Calculated properties

With DFT (PBEsol), we obtain for NbO5Sb (P4/n, no. 85) a Debye temperature derived from elastic moduli of 375.0 K. With MGGAC, we obtain for F6TlV (R-3m, no. 166) an effective mass of electrons of 3.51 m₀. With HSE06 hybrid DFT, we obtain for 4H-SZn (P63mc, no. 186) (+2% uniaxial strain along [11-20]) a computed band gap of 3.35 eV. In experiments on unstrained SZn (4H, P63mc), the band gap is 3.85 eV. With PBEsol+SOC, we obtain for CoPt7Ge2 (Cm) a net spin moment of 0.22 Bohr magnetons per atom. Calculations on V5Ni (Cmmm) with HSE06 hybrid DFT yield an average volume per atom of 12.5 Å^3/atom. Calculations on HgS4Te2Zn5 (Cm, no. 8) with r2SCAN meta-GGA yield a heat of formation of -0.67 eV/atom. Calculations on Hg2GeTe4 (I-4) with DSH yield a computed band gap of 0.91 eV. In the lab, it shows a band gap of 0.4 eV (polycrystal, Goldsmid-Sharp estimate from the measured Seebeck maximum). With DFT (PBEsol), we obtain for Mn2P (P4/nmm) (remark: not the ground state) a density of electronic states g(E) within roughly 0.2 eV on either side of the Fermi level of 0.952 states/eV per atom, a degree of spin polarisation around EF of 18.08 %, a polycrystalline shear modulus in the Voigt-Reuss-Hill approximation of 85.00 GPa, a Hill-averaged Young's modulus of 220.1 GPa, a c11 of 245.4 GPa and a c12 of 187.5 GPa. With SevenNet-l3i5 (machine-learned potential), we obtain for ZnGaAlSeTe3 (P1) (on the lattice of ZnInAlSeTe3) a lowest q = 0 optical phonon frequency ν_opt (minus sign if imaginary) of 62.81 1/cm. Calculations on RhRu3 (P63/mmc, no. 194) with HSE06 hybrid DFT yield an average volume per atom of 13.2 Å^3/atom. With r²SCAN+D3(BJ), we obtain for HfO4Sn (C2/m, no. 12) a heat of formation of -2.55 eV/atom. With r²SCAN+D3(BJ)-ATM, we obtain for LiNb2O8Ta (Cm, no. 8) (remark: doubtful: it includes the strain energy of another functional's geometry) a ΔH_mix relative to LiNb3O8 (Cm) and LiTa3O8 (Cm) of 8.165 meV per atom. With DFT (PBEsol), we obtain for Al3Nb2 (P4/m, no. 83) (on the lattice of Zr2Al3) a density of electronic states g(E) within roughly 0.2 eV on either side of the Fermi level of 0.577 states/eV per atom. With r2SCAN meta-GGA, we obtain for In3N7Sc4 (R3m, no. 160) (-4.5% uniaxial strain along [0001]) an E_strain of 27.18 meV per atom and a stress along the uniaxial loading direction (positive for tension) of -15.93 GPa. Calculations on CoO6P2 (P-31m, no. 162) (on the lattice of CoAs2O6) with DFT-LDA yield a net spin moment of 0.33 Bohr magnetons per atom. With PET-MAD-S 1.6 (machine-learned potential), we obtain for wurtzite CdSe (P63mc, no. 186) (at 2 GPa) an average volume per atom of 27.8 Å^3/atom. Measurements on CdSe (P63mc) at ambient pressure find a volume of 28.05 Å³/atom (diffraction). With B3PW91, we obtain for AlKTe2 (I4/mcm, no. 140) a computed min. direct gap of 2.999 eV. Calculations on AlN3Sc2 (C2/m, no. 12) with HSE06 hybrid DFT yield a computed min. direct gap of 2.414 eV and a hole effective mass (harmonic mean over directions) of 0.418 m₀. Calculations on AlCo4Nb (F-43m, no. 216) with HSE06 hybrid DFT yield a density of electronic states g(E) within roughly 0.2 eV on either side of the Fermi level of 0.553 states/eV per atom, a polycrystalline shear modulus in the Voigt-Reuss-Hill approximation of 92.12 GPa, a Hill-averaged Young's modulus of 245.3 GPa, a c11 of 351.0 GPa, a c12 of 188.6 GPa and a c44 of 100.2 GPa. With AM05, we obtain for HfS2 (Pca21, no. 29) an average volume per atom of 19.1 Å^3/atom. Calculations on Ba2Au2Zn (Immm) (on the lattice of Ba2Rh2Zn) with r2SCAN meta-GGA yield a λ of 0.456 and a mean free path of electrons at room temperature of 5.968 nm. Calculations on Ni2AuGa (Cmmm) with LAK yield a density of electronic states g(E) within roughly 0.2 eV on either side of the Fermi level of 0.526 states/eV per atom and an average band velocity magnitude at EF of 4.322 10⁵ m/s. With r2SCAN meta-GGA, we obtain for Cd2MgOS3Zn (Pm, no. 6) an average volume per atom of 20.5 Å^3/atom. Calculations on LaAg2Al2 (I4/mmm) with HSE06 hybrid DFT yield a density of electronic states g(E) within roughly 0.2 eV on either side of the Fermi level of 0.465 states/eV per atom. With HSE06 hybrid DFT, we obtain for rock-salt BaO (-0.5% biaxial strain in the (110) plane) a computed band gap of 3.28 eV. Experiment gives unstrained BaO (rocksalt, Fm-3m) a band gap of 4.0 eV. With DFT (PBEsol), we obtain for AlCo2Si2 (P-3m1, no. 164) an average volume per atom of 12.0 Å^3/atom. Calculations on Au2CoCuSn2 (Immm, no. 71) with DFT (PBEsol) (remark: not the ground state) yield a polycrystalline longitudinal sound velocity of 3.652 km s⁻¹, a vt (polycrystal) of 1.626 km s⁻¹ and a Debye temperature derived from elastic moduli of 211.5 K. With HSE06+D3, we obtain for montroydite (HgO) (+2% biaxial strain in the (001) plane, other dimensions held) a computed band gap of 2.58 eV. Experiment gives unstrained HgO (Pnma) a band gap of 1.9 eV (powder). With r²SCAN+SOC, we obtain for InIrRhTi (I-4m2, no. 119) a density of electronic states g(E) within roughly 0.2 eV on either side of the Fermi level of 0.292 states/eV per atom and an average band velocity magnitude at EF of 6.379 10⁵ m/s. Calculations on ClN3 (Cmc21, no. 36) (at 2 GPa) with HSE06+D3 yield a cell parameter a of 5.484 Å, a unit-cell edge length b of 11.38 Å, a cell parameter along the c axis of 4.017 Å, a ρ_calc of 2.053 g cm⁻³, a mean NN distance of 1.303 Å and a shortest Cl–neighbor distance in the first coordination shell of 1.716 Å. With PET-OMAD-S (machine-learned potential), we obtain for CaCu2Ga2Sr (P-3m1, no. 164) a lowest q = 0 optical phonon frequency ν_opt (minus sign if imaginary) of 78.99 1/cm. With r2SCAN meta-GGA, we obtain for BaSe4TiZn (P4/nbm, no. 125) an effective mass of electrons of 1.23 m₀.